Q: What does the RPA on formation and cohesion (on r2SCAN's orbitals) give for CsCl-type ZrZn (remark: from hcp Zr)?
A: The formation energy E<sub>f</sub> at the RPA level is -0.31 eV atom⁻¹.

Q: What does the RPA on formation and cohesion (on r2SCAN's orbitals) give for antifluorite potassium oxide [No. 225]?
A: The formation energy E<sub>f</sub> at the RPA level is -1.20 eV atom⁻¹.
Measurements on it find a formation enthalpy of -361.5 kJ/mol (constant-enthalpy free-energy fit from 298 K).

Task: estimate the the RPA on formation and cohesion (on r2SCAN's orbitals) result for disilicon dinitride oxide [No. 36].
Answer: formation energy E<sub>f</sub> at the RPA level -1.77 eV atom⁻¹ and atomisation energy per atom within the random phase approximation (RPA) 5.96 eV atom⁻¹
When Si2ON2 (Cmc21) is measured, the formation enthalpy is -888 kJ/mol (powder, 298.15 K, Knudsen-cell mass spectrometry).

Q: What does the RPA on formation and cohesion (on r2SCAN's orbitals) give for ScCu<sub>4</sub>Sn [No. 216] (remark: from white Sn)?
A: The formation energy E<sub>f</sub> at the RPA level is -0.239 eV atom⁻¹.